At the r2SCAN+rVV10 level, ScAsS4 [P-1] shows a weight loss as sulfur in the first decomposition step of 12.9 %.
According to r2SCAN+rVV10, a (110)-oriented RhZrSb surface [F-43m] has an ionization potential of 4.15 eV.
According to r2SCAN, L10 PtFe [P4/mmm] has a bulk modulus of 218 GPa. Measurements on PtFe (L1_0 tetragonal, P4/mmm) find a bulk modulus of 231 GPa (300 K, high-pressure synchrotron powder XRD).
According to r2SCAN, Zr3SnO8 [P1] has a net magnetization of 0.00 μ_B/atom.
At the r2SCAN level, In2AlAs3 [Cc] shows a bulk modulus of 63 GPa.
According to r2SCAN, GaAg2BS4 [I-4] has a volumetric mass density of 4.69 g/cm³, an energy relative to competing phases of 20 meV/atom and an E_coh of 3.81 eV/atom.
At the r2SCAN+rVV10 level, Zn2MgS3 [Cmc21] shows a formation energy of -1.19 eV/atom.
According to r2SCAN+U, IrVO5 [Pnma] has a net magnetization of 0.00 μ_B/atom.
At the r2SCAN+rVV10 level, Bi6Al2Ca5 [Pbam] shows a calculated energy band gap of 0.00 eV.
According to r2SCAN, a (130)-oriented ThHo2 surface [Immm] has an electron work function of 3.07 eV.
According to r2SCAN+rVV10, SnMgAg2Te4 [I-42m] has a volumetric mass density of 5.46 g/cm³, an energy relative to competing phases of 42 meV/atom and an E_coh of 3.04 eV/atom.
At the r2SCAN+rVV10 level, Y4SbTe3 [I4/mmm] shows a volumetric mass density of 6.14 g/cm³, an energy relative to competing phases of 12 meV/atom, an E_coh of 5.00 eV/atom and a total density of states (TDOS) at EF of 0.49 per eV per atom.
At the r2SCAN+rVV10 level, a (010)-oriented HI3 surface [P21/c] (remark: perhaps lowered by a distortion) shows a surface energy σ of 0.13 J m-2.
According to r2SCAN, AlFe7 [Im-3m] has a largest atomic magnetic moment of 2.75 μ_B, a magnetization of 2.19 T, an absolute value of the spin polarization at EF of 18 % and a min(E_non-FM) − EFM of 156 meV per magnetic atom.
According to r2SCAN, Zr4Ir [P-421c] has a volumetric mass density of 8.50 g/cm³, an energy relative to competing phases of 187 meV/atom, an E_coh of 6.25 eV/atom and a total density of states (TDOS) at EF of 1.34 per eV per atom.
At the r2SCAN level, GaHg2CuS4 [I-42m] shows a formation energy of -0.44 eV/atom.
According to AFQMC on cohesion (with the RPA's size correction), Al2BaSb2O7 [R32] has an E_coh (AFQMC) of 5.38 eV/atom and a relative correlation contribution to the cohesive energy of 36.8 %.
At the r2SCAN level, MoHf3N4 [Pm-3m] shows a bulk modulus of 278 GPa.
At the r2SCAN+rVV10 level, a (01-18)-oriented ordered MgTe0.25Se0.75 surface [R-3m] shows an ionization potential of 4.55 eV.
At the r2SCAN+rVV10 level, a (011)-oriented CNS2F5 surface [P-1] shows a surface energy σ of 0.10 J m-2.
At the HSE06 level, α-MgCl2 [R-3m] shows a calculated energy band gap of 7.01 eV. In experiments on MgCl2 (R-3m), the band gap is 9.2 eV.
At the r2SCAN level, La2Ni2Ge [Immm] shows a bulk modulus of 87 GPa.
At the PBEsol level, Ga3AuCa4 [Pmm2] shows a formation energy of -0.54 eV/atom.
According to r2SCAN, monoclinic FeGe (remark: not an altermagnet) has a spin polarisation of the current along its most favourable direction of 0.00 %, a maximum altermagnetic spin splitting of 0.00 eV and an average altermagnetic spin splitting of 0.000 eV.